Calculated properties

rhombohedral HgGe2S2 (R-3m); SCAN+rVV10 (remark: doubtful: it includes the strain energy of another functional's geometry); formation energy -0.22 eV/atom
rhombohedral Ir2Ni3 (10-11) surface (R-3m), 6.8 Å thick film; DFT-r2SCAN; density of states within about 0.2 eV of the Fermi level 1.103 states/eV per atom; spin polarisation near the Fermi level -33.06 %; largest spin moment on one atom 0.976 μB
cubic Zr4Co7Ge6 (Im-3m), Mn-for-Zr substitution (Mn_Zr), Mn doping level: 12.5%; DFT-r2SCAN (remark: doubtful: the cells may be in different spin or electronic states, so their differences needn't come from the stated change); density of states within about 0.4 eV of the Fermi level 0.460 states/eV per atom; net spin moment of the cell 16.95 μB
hexagonal Y2IrGa3 (10-10) surface (P6_3/mmc), 14.1 Å thick film; r2SCAN+SOC (remark: doubtful: it includes the strain energy of another functional's geometry); surface energy 1.18 J/m2
tetragonal Zn8S7Se (P-4m2), Cd-for-Zn substitution (Cd_Zn) (site 2 of 4), Cd doping level: 12.5%; DFT-HSE06; calculated widest gap near the Fermi level 2.778 eV; calculated gap between filled and empty levels 2.778 eV
rhombohedral In2S3 (R-3c), As-for-In substitution (As_In), 1 out of 12; DFT-PBEsol; substitution energy 1.42 eV
tetragonal TiTa3Mo4 (P4/mmm), Hf-for-Ta substitution (Hf_Ta) (site 2 of 3), 1 out of 12; DFT-r2SCAN; lattice constant a 4.536 Å; lattice constant c 6.417 Å; mean distance from the doped site to its 8 nearest neighbours 2.813 Å; change in volume per atom 0.570 %
trigonal NaCaYF6 (P3); MS1; calculated widest gap near the Fermi level 8.523 eV; calculated gap between filled and empty levels 8.523 eV
hexagonal ZrMo2N3 (P6_3/mcm), B-for-N substitution (B_N), B doping level: 5.56%; DFT-r2SCAN; lattice constant a 5.088 Å; lattice constant c 5.773 Å; mean distance from the doped site to its 6 nearest neighbours 2.252 Å; change in volume per atom 0.893 %
orthorhombic Ta2Si (Pnma), neutral Si-on-Ta antisite defect (Si_Ta) (9-fold site), 24-site supercell; HISS; density of states within about 0.4 eV of the Fermi level 0.279 states/eV per atom
cubic InNiSn (F-43m), neutral In-on-Ni antisite defect (In_Ni), 24-atom simulation cell, with respect to the elemental phases; DFT (LDA); formation energy 2.07 eV
hexagonal Mg6Y6Rh2Ag2ZnAu (P-6); DFT-PBEsol; density of states within about 0.4 eV of the Fermi level 0.743 states/eV per atom; energy of mixing from Mg3Y3RhAgZn and Mg3Y3RhAgAu in the P-6 structure 2.309 meV/atom
La2Rh3Zn (P63/mmc); DFT-HSE06; calculated band gap 0.00 eV
tetragonal Zr2TiNb2N5 (110) surface (I4mm), 8.8 Å thick film; DFT-PBEsol; density of states within about 0.2 eV of the Fermi level 0.372 states/eV per atom
A15 Mo3Ge, Cu-for-Ge substitution (Cu_Ge), 1 out of 8; DFT-HSE06 (remark: doubtful); substitution energy 1.04 eV
cubic ZrNbFe4 (F-43m); DFT-PBEsol; density of states within about 0.4 eV of the Fermi level 1.217 states/eV per atom; spin polarisation near the Fermi level -15.08 %; largest spin moment on one atom 1.494 μB
Ba2Ni3PdP8 (P-4m2); HISS+SOC; calculated band gap 0.00 eV
NbCrP (P-62m), (10-10) surface, 11.0 Å film; DFT-PBEsol; mean distance to the nearest neighbour 2.397 Å; distance between the film's outermost nuclei 9.629 Å; shortest distance between two atoms 2.275 Å
orthorhombic ZnSiO3 (Pnc2); DFT-r2SCAN; hole mass (harmonic mean over directions) 1.762 m_e
orthorhombic HgZnSSe (110) surface (P222_1), 16.3 Å thick film; DFT-HSE06; mean distance to the nearest neighbour 2.415 Å; distance between the film's outermost nuclei 15.04 Å; shortest distance between two atoms 2.275 Å
rhombohedral Co2CuSn4 (10-11) surface (R-3m), 10.5 Å thick film; DFT-r2SCAN; density of states within about 0.2 eV of the Fermi level 0.787 states/eV per atom
monoclinic AgSbS2 (P2/c); MACE-MPA-0 (machine-learned potential); volume 23.1 Å³/atom; vs experimental value: AgSbS2 (C2/c): volume 23.17 Å³/atom (diffraction)
tetragonal V2S (P4/nmm), nanosheet, 1-layer slab; DFT-r2SCAN; density of states within about 0.2 eV of the Fermi level 0.780 states/eV per atom
tetragonal YbMn2Ge2 (100) surface (I4/mmm), 7.8 Å thick film; optB86b-vdW (remark: 4f moments left out); net magnetic moment 0.88 μB/atom
Mn3Fe3Ni4 (P4/mmm); PET-OMat-S (machine-learned potential); volume 11.1 Å³/atom
orthorhombic La4Cu8Ge2SbP5 (Fmm2); DFT-r2SCAN; density of states within about 0.4 eV of the Fermi level 0.177 states/eV per atom; energy of mixing from La2Cu4GeSb3 and La2Cu4GeP3 in the P-4m2 structure 4.237 meV/atom
monoclinic In3Ga3SSe5 (Cm), nanosheet, 1-layer slab; r2SCAN+D3(BJ); formation energy -0.62 eV/atom
FeNi4Al3 (Cmmm); HISS (remark: not the ground state); calculated band gap 0.00 eV
Pd3Pb2Te2 (Pmmn), neutral Pd vacancy (10-fold site), 28-atom cell; DFT-r2SCAN; density of states within about 0.4 eV of the Fermi level 0.308 states/eV per atom
NiAs-type BaO (10-10) surface (P6_3/mmc), 13.0 Å thick film; DFT-PBEsol; electron affinity 0.80 eV; vs experimental value: BaO (Fm-3m): electron affinity 0.6 eV (approximate, oxide cathode, photoemission and absorption thresholds)
monoclinic InGa2Te2Se (Cm); rev-vdW-DF2; mean electron effective mass 0.16 m_e
rhombohedral Mg4Au3Bi (R-3m), neutral B in an interstitial position (B_i), 32-site supercell; DFT-r2SCAN; density of states within about 0.4 eV of the Fermi level 0.263 states/eV per atom